r2SCAN+rVV10, from the Fermi surface predicts that TaAu2 (Cmcm) has a mean free-carrier plasma frequency ω_pl of 3.94 eV.

r2SCAN, from the Fermi surface gives Hf3V (Cmcm) a mean free-carrier plasma frequency ω_pl of 2.11 eV.

r2SCAN, from the Fermi surface gives In2GaC (P21/c) a mean free-carrier plasma frequency ω_pl of 5.28 eV.

r2SCAN+rVV10, from the Fermi surface predicts that LiHf4S7 (R3m) has a mean free-carrier plasma frequency ω_pl of 3.47 eV.

r2SCAN, from the Fermi surface predicts that RaGaSi5 (Pnma) has a mean free-carrier plasma frequency ω_pl of 3.46 eV.

r2SCAN, from the Fermi surface predicts that Zr2GaC (P63/mmc) has a mean free-carrier plasma frequency ω_pl of 3.92 eV.

r2SCAN+rVV10, from the Fermi surface predicts that YGe3 (Cmcm) has a mean free-carrier plasma frequency ω_pl of 5.17 eV.

r2SCAN, from the Fermi surface predicts that epsilon-Cu15Si4 has a mean free-carrier plasma frequency ω_pl of 4.16 eV.

Measurements on ZrN (Fm-3m) find a plasma energy of 7.66 eV (film, 295 K, Drude-Lorentz fit to published optical spectra). r2SCAN, from the Fermi surface predicts that cubic ZrN has a mean free-carrier plasma frequency ω_pl of 8.93 eV.

r2SCAN+rVV10, from the Fermi surface predicts that AgAuHg (P3m1) has a mean free-carrier plasma frequency ω_pl of 7.66 eV.

r2SCAN, from the Fermi surface predicts that Mg2SnN (P63/mmc) has a mean free-carrier plasma frequency ω_pl of 6.11 eV.

r2SCAN, from the Fermi surface gives Lu3ZrN4 (Cmmm) a mean free-carrier plasma frequency ω_pl of 5.05 eV.

r2SCAN+rVV10, from the Fermi surface predicts that Nd3ScBi5 (P63/mcm) has a mean free-carrier plasma frequency ω_pl of 3.63 eV.

r2SCAN+rVV10, from the Fermi surface gives PbBiTe2 (R-3m) a mean free-carrier plasma frequency ω_pl of 6.47 eV.

r2SCAN+rVV10, from the Fermi surface predicts that HgTaS2 (R-3m) has a mean free-carrier plasma frequency ω_pl of 4.02 eV.

r2SCAN, from the Fermi surface gives Ni3Ga3Al (R3m) a mean free-carrier plasma frequency ω_pl of 5.95 eV.

r2SCAN, from the Fermi surface predicts that KTa2RuSe3 (P21/m) has a mean free-carrier plasma frequency ω_pl of 1.71 eV.

r2SCAN, from the Fermi surface gives HfZr5N5 (C2/m) a mean free-carrier plasma frequency ω_pl of 4.22 eV.

r2SCAN+rVV10, from the Fermi surface gives Nd5Bi3 (P63/mcm) a mean free-carrier plasma frequency ω_pl of 2.74 eV.

r2SCAN+rVV10, from the Fermi surface predicts that NaSc2ZrO2N2 (R-3m) has a mean free-carrier plasma frequency ω_pl of 3.67 eV.

r2SCAN, from the Fermi surface predicts that TiGa3 (I4/mmm) has a mean free-carrier plasma frequency ω_pl of 4.24 eV.

r2SCAN, from the Fermi surface gives ScHfTe3 (P3m1) a mean free-carrier plasma frequency ω_pl of 2.92 eV.

r2SCAN+rVV10, from the Fermi surface gives ThNi2Sn2 (P4/nmm) a mean free-carrier plasma frequency ω_pl of 4.22 eV.

r2SCAN+rVV10, from the Fermi surface gives ZnGaAl2 (R3m) a mean free-carrier plasma frequency ω_pl of 9.00 eV.

r2SCAN+rVV10, from the Fermi surface predicts that Bi2TeSe (R-3m) has a mean free-carrier plasma frequency ω_pl of 7.49 eV.

r2SCAN, from the Fermi surface predicts that Ca3OsN3 (Cmcm) has a mean free-carrier plasma frequency ω_pl of 0.82 eV.

r2SCAN, from the Fermi surface gives Ba2HgTaO6 (Fm-3m) a mean free-carrier plasma frequency ω_pl of 3.33 eV.

r2SCAN+rVV10, from the Fermi surface predicts that In2Sn (P-3m1) has a mean free-carrier plasma frequency ω_pl of 10.10 eV.

r2SCAN, from the Fermi surface predicts that BaRu4P12 (Im-3) has a mean free-carrier plasma frequency ω_pl of 1.73 eV.

r2SCAN, from the Fermi surface gives L12 AgAu3 (Pm-3m) a mean free-carrier plasma frequency ω_pl of 8.53 eV.

r2SCAN, from the Fermi surface gives cubic WC a mean free-carrier plasma frequency ω_pl of 9.63 eV.

r2SCAN, from the Fermi surface predicts that A15 W3Si has a mean free-carrier plasma frequency ω_pl of 6.02 eV.